Q: What does r²SCAN+rVV10 give for Bi2NiSiS6 in P-1, #2?
A: The calculated bandgap is 0.76 eV.

Q: What does r²SCAN+rVV10 give for MgScSbO5 in P2/c, #13 (without spin polarization)?
A: The average volume per atom is 11.5 Å^3/atom.

Task: estimate the r²SCAN+rVV10 result for Bi2Cu2Se5 in P-3m1.
Answer: volumetric mass density 6.99 g cm⁻³, E_hull (compound itself excluded from the hull) 19 meV per atom, E_coh 3.29 eV atom⁻¹ and DOS at the Fermi level 0.28 per eV per atom

Q: What does r²SCAN give for Li3ScNi2 in P3, #143?
A: The average volume per atom is 15.5 Å^3/atom.

Task: estimate the r²SCAN result for the (100) face of TiNb3N4 in Pm-3m, #221.
Answer: specific surface energy 1.24 J m-2

Experimentally, CuSO4·3H2O (Cc) has a volume of 8.83 Å³/atom (100 K, diffraction).
Task: estimate the r²SCAN result for CuSO4·3H2O in Cc.
Answer: average volume per atom 8.8 Å^3/atom

Q: What does r²SCAN give for Mg4SnB2 in C2/m?
A: The heat of formation is -0.09 eV atom⁻¹.

Task: estimate the r²SCAN result for Mo3N4 in Pbcn, #60.
Answer: heat of formation -0.55 eV atom⁻¹

Q: What does r²SCAN give for Ca3RuInP4 in Pmn21, #31?
A: The heat of formation is -0.92 eV atom⁻¹.

Task: estimate the r²SCAN result for FePd5As in P4/mmm, #123.
Answer: volumetric mass density 10.27 g cm⁻³, E_hull (compound itself excluded from the hull) -20 meV per atom, E_coh 4.31 eV atom⁻¹ and DOS at the Fermi level 0.26 per eV per atom

Q: What does r²SCAN+rVV10 give for InSnSiN3 in P63, #173?
A: The volumetric mass density is 5.28 g cm⁻³, the E_hull (compound itself excluded from the hull) is 95 meV per atom and the E_coh is 4.70 eV atom⁻¹.

Q: What does r²SCAN give for Cu2TaO3 in P1, #1?
A: The total magnetic moment per atom is 0.00 μB/atom.

Q: What does r²SCAN+rVV10 give for Ru3As2 in P-4m2, #115?
A: The calculated bandgap is 0.00 eV.

In experiments on LaAlO3 (perovskite, R-3c), the formation enthalpy is -1801.6 kJ/mol (298 K).
Q: What does the RPA on formation and cohesion (on r²SCAN's orbitals) give for cubic LaAlO3 in Pm-3m, #221?
A: The RPA-calculated E_form is -3.63 eV atom⁻¹.

Q: What does r²SCAN give for Lu3O4 in Pnma?
A: The average volume per atom is 12.5 Å^3/atom.

Q: What does r²SCAN+U give for CaCrO2 in P4/mmm, #123?
A: The volumetric mass density is 4.25 g cm⁻³ and the E_hull (compound itself excluded from the hull) is 92 meV per atom.